Simulation summary

[r2SCAN meta-GGA] CoAg2CuIn2 (P3m1): net magnetization = 0.30 μB/atom
[r2SCAN meta-GGA] CuAu5In2 (Pmm2), +1% biaxial strain in the (010) plane: V/N = 17.9 Å3/atom
[SOGGA] Ni8PdAuSn2 (P-1), at 2.5 GPa: V/N = 12.4 Å3/atom
[r2SCAN meta-GGA] In2Ga2STe5 (Cm), under biaxial strain of +3% in the (100) plane: theoretical band gap = 0.22 eV
[SCAN] WSb2 (I4/mcm): density of states within about 0.2 eV of the Fermi energy = 0.638 states/eV per atom
[RPA@r2SCAN] PdTe (P63mc): ΔHf = -0.05 eV/atom [experiment: PdTe (P63/mmc): formation enthalpy = -39 kJ/mol, or -0.2 eV/atom (298 K)]
[PET-OMat-S (machine-learned potential)] MnRhCoGe (F-43m), uniaxial [111] strain of +2%, laterally clamped: elastic strain energy = 4.544 meV/atom, uniaxial stress σ (positive in tension) = 5.423 GPa
[MACE-MPA-0 (machine-learned potential)] Ni4Al5 (P-1): ΔHf = -0.52 eV/atom
[HSE06 hybrid DFT] RhCo7 (P-6m2), +1.2% biaxial strain in the (11-20) plane: net magnetization = 1.81 μB/atom
[r2SCAN meta-GGA] GeCN2 (P63/mmc): V/N = 13.5 Å3/atom
[HSE12] Mg4Co (Ibam): net magnetization = 0.30 μB/atom
[r2SCAN meta-GGA] Zr2NiSbP (P6_3/mmc), in the Zr2NiAsP lattice: average distance from each atom to its closest neighbor = 2.527 Å, mean distance d_avg of the 6 nearest atoms from the Sb site = 2.782 Å
[r2SCAN meta-GGA] NbMoB2 (Amm2), in the CrMoB2 lattice: density of states within about 0.2 eV of the Fermi energy = 0.318 states/eV per atom, mean Fermi speed = 6.616 10⁵ m/s
[HSE06 hybrid DFT] PdNi2AuIn2 (Cmmm) (remark: doubtful: it includes the strain energy of another functional's geometry): ΔHf = -0.15 eV/atom
[HSE06 hybrid DFT] delafossite CuGaO2, uniaxial [11-20] strain of +1.5%, laterally clamped: theoretical minimum direct band gap = 3.703 eV, elastic strain energy = 1.651 meV/atom, uniaxial stress σ (positive in tension) = 3.615 GPa [experiment: CuGaO2 (Pna21): optical gap = 1.47 eV (at an unstated temperature, by diffuse reflectance, on a powder)]
[DFT (PBEsol)] Fe14AlSn (Cmmm), under biaxial strain of +1% in the (010) plane: V/N = 11.7 Å3/atom